Simulation summary

According to r2SCAN, Ta3B4As (space group P-6m2) has a shear modulus of elasticity of 182 GPa and an elastic modulus (E) of 447 GPa.
At the r²SCAN+rVV10 level, BaLaTe2 (space group R-3m) shows a bulk elastic modulus of 45 GPa.
According to r2SCAN, NiCuSb2 (space group Pmma) has a calculated density of 8.32 g/cm³, a signed distance to the hull of all other phases (positive above) of 41 meV/atom, a cohesive energy per atom of 3.51 eV atom⁻¹ and a total DOS at the Fermi energy of 0.49 per eV per atom.
According to r²SCAN+rVV10, the (10-11) surface of LaZn3P3 (space group P63/mmc) (remark: may be polar) has a surface formation energy of 0.98 J/m2.
According to r2SCAN, monoclinic Gd2MoO6 has a volume per atom of 13.2 Å^3/atom.
At the r²SCAN+rVV10 level, K3NaHf2Te6 (space group C2/m) shows a volume per atom of 32.9 Å^3/atom.
At the r2SCAN level, the W9C4 (10-12) surface (space group R32) shows a workfunction of 4.28 eV.
At the r2SCAN level, the pyrochlore-type scandium disilicate (110) surface (against: GaAs) shows an ionization potential (semilocal DFT) of 6.79 eV and an electron affinity E_ea calculated with a semilocal XC functional of 2.47 eV.
According to r2SCAN, TiAl2Ge (space group I4/mmm) has a bulk elastic modulus of 115 GPa.
At the r2SCAN level, the (111) surface of Mg10Ni3O16 (space group Cm) (no spin) (remark: may be polar) shows a surface formation energy of 1.28 J/m2.
At the r2SCAN level, LaScSiS (space group Cmcm) shows a shear modulus of elasticity of 50 GPa and an elastic modulus (E) of 128 GPa.
According to r2SCAN, Ba3ZnO4 (space group Pmm2) has a volume per atom of 18.6 Å^3/atom.
At the r2SCAN level, Ti6TlB11 (space group Pmmn) (remark: the magnetic order is undecided) shows a net spin moment of 0.01 μB/atom.
At the r²SCAN+rVV10 level, the (032) surface of Hg2Zn2Se3S (space group Pc) shows a surface formation energy of 0.39 J/m2.
According to r2SCAN, Ru2WAl (space group Fm-3m) (no spin) has a calculated density of 12.15 g/cm³, a cohesive energy per atom of 6.39 eV atom⁻¹ and a total DOS at the Fermi energy of 1.177 per eV per atom.
At the r²SCAN+rVV10 level, Tl6W2TeO18 (space group P321) shows a calculated density of 9.38 g/cm³, a signed distance to the hull of all other phases (positive above) of 38 meV/atom and a cohesive energy per atom of 4.46 eV atom⁻¹.
At the HSE06 level, SnSe (space group Pnma) shows a computed smallest direct band-gap energy E_g,dir of 1.27 eV and a computed E_g (with SOC) of 0.97 eV. In the lab, SnSe (orthorhombic GeSe-type, Pnma) shows a band gap of 0.92 eV. In the lab, SnSe (orthorhombic layered Pmcn, Pnma) shows a smallest direct gap of 1.05 eV (300 K, polarised white-light reflection/transmission).
According to r2SCAN, the (312) surface of CoGe2 (space group I4/mcm) has a surface formation energy of 1.09 J/m2.
At the r²SCAN+rVV10 level, Bi7Ir(PO4)8 (space group P1) shows a shear modulus of elasticity of 50 GPa and an elastic modulus (E) of 130 GPa.
At the r2SCAN level, CaRh2Si2 (space group I4/mmm) shows a formation energy from the elements of -1.05 eV atom⁻¹.
At the HSE06 level, Mg2InSbTe2 (space group Cmc21) shows a volume per atom of 34.4 Å^3/atom.
According to r2SCAN, PrHg3Te (space group Cmcm) (remark: 4f moments left out) has a net spin moment of 0.00 μB/atom.
At the G0W0 from r²SCAN (with r²SCAN's spin-orbit coupling added) level, GeSi3 (space group P-4m2) shows a computed spin-orbit-corrected G0W0 minimum direct gap of 1.31 eV and a computed difference between the direct and fundamental band gaps (G0W0+SOC) of 0.28 eV.
At the DD-RSH-CAM with spin-orbit coupling level, PoO(TeO3) (space group Pca21) shows a computed DD-RSH-CAM direct–fundamental gap difference E_g,dir − E_g of 0.04 eV.
At the r2SCAN level, Ta6Nb2PbSnB8 (space group Imm2) shows an average surface energy of the equilibrium crystal shape of 0.76 J/m2, a surface area fraction of the dominant form on the equilibrium crystal shape of 79 %, a degree of flatness of the equilibrium particle shape of 7.09, an elongation of the equilibrium morphology of 1.19, a particle sphericity from the Wulff construction of 0.50 and a ΔE_f (5 nm particle) of -0.550 eV atom⁻¹.
According to r2SCAN, MgNiPt4Zn4 (space group P4/m) has a net spin moment of 0.00 μB/atom.
At the r²SCAN+rVV10 level, MgZn8As2Se4S2 (space group Imm2) shows a bulk elastic modulus of 67 GPa.
At the HSE06 (on a learned potential's structures, which DFT didn't relax again where its forces were small, with any size correction from that potential's own relaxations, and in HSE06's lattice) level, scandium zirconate (space group R-3) shows an E_m (Cu_i, lowest-barrier path, HSE06) of 1.64 eV.
According to r2SCAN, Ti3AlH (space group Pm-3m) has a calculated density of 4.24 g/cm³, a cohesive energy per atom of 4.40 eV atom⁻¹ and a total DOS at the Fermi energy of 0.797 per eV per atom.
At the r2SCAN level, Co3NiSi8 (space group P4/mmm) shows a net spin moment of 0.00 μB/atom.
According to r2SCAN, FeNi3 (space group I4/mmm) has a bulk elastic modulus of 208 GPa.
At the r²SCAN, against HSE06's band edges level, the Na_Sr defect in Sr2PtHfO6 (space group P21/c) shows a dopant acceptor level above the VBM of 0.47 eV and a deepest defect transition level, from the nearer of the VBM and CBM of 0.47 eV.